{"formula": "TaSi2", "case": "(001) film, about 8 Å thick", "xc": "PBE+SOC", "workfunction [eV]": 4.1}
{"formula": "TaNO", "sg": "No. 12", "xc": "PBEsol", "formation energy per atom [eV per atom]": -2.0}
{"formula": "AlGaInSb3 (11-20)", "sg": "No. 156", "case": "film thickness 4.4 Å", "xc": "PBE+D3(BJ)", "EA [eV]": 3.7}
{"formula": "SnTaS2Se2", "sg": "No. 6", "case": "P-for-S substitution (next to 2 Sn and 1 Ta), 1-in-8 replacement", "xc": "MACE-MPA-0 (machine-learned potential)", "remark": "doubtful: it includes the strain energy of another functional's geometry", "ΔE_sub [eV]": 1.3}
{"formula": "AlCrNbC", "sg": "No. 187", "xc": "r2SCAN", "mean density of states in a window of roughly ±0.2 eV centred on EF [states/eV per atom]": 0.590}
{"formula": "Ag (111)", "sg": "No. 225", "case": "film thickness 4.7 Å", "experimental value": "Ag (Fm-3m): mean surface energy 1.14 J/m²", "xc": "r2SCAN", "remark": "doubtful: it includes the strain energy of another functional's geometry", "γ_surf [J/m²]": 0.9}
{"formula": "orthorhombic Cu3Ba2YO7", "case": "In-for-Cu substitution (5-fold site), doped with 16.7% indium", "xc": "r2SCAN", "a [Å]": 3.855, "unit cell dimension b [Å]": 3.940, "length of lattice vector c [Å]": 11.76, "doped-site bond distance d_avg, averaged over the 5 nearest neighbours [Å]": 2.080, "change in average atomic volume [%]": 3.912}
{"formula": "GaTi2", "sg": "No. 194", "experimental value": "formation enthalpy -117 kJ/mol (powder, 298 K, direct synthesis calorimetry)", "xc": "PET-MAD-S 1.6 (machine-learned potential)", "formation energy per atom [eV per atom]": -0.5}
{"formula": "δ-HfN (001)", "case": "film thickness 6.7 Å", "experimental value": "HfN (Fm-3m): work function 3.7 eV", "xc": "PBE", "workfunction [eV]": 2.1}
{"formula": "SnMgN2 (11-20)", "sg": "No. 156", "case": "film thickness 3.4 Å", "experimental value": "bulk SnMgN2 (alloy, Fm-3m): band gap 2.3 eV", "xc": "LAK", "theoretical lowest direct bandgap [eV]": 1.707}
{"formula": "NiPtS2", "sg": "No. 160", "xc": "LDA", "formation energy per atom [eV per atom]": -0.4}
{"formula": "InGa5P6", "sg": "Cm", "xc": "PBEsol", "remark": "without LO-TO splitting", "highest phonon wavenumber at q = 0 (without LO–TO splitting) [cm⁻¹]": 385}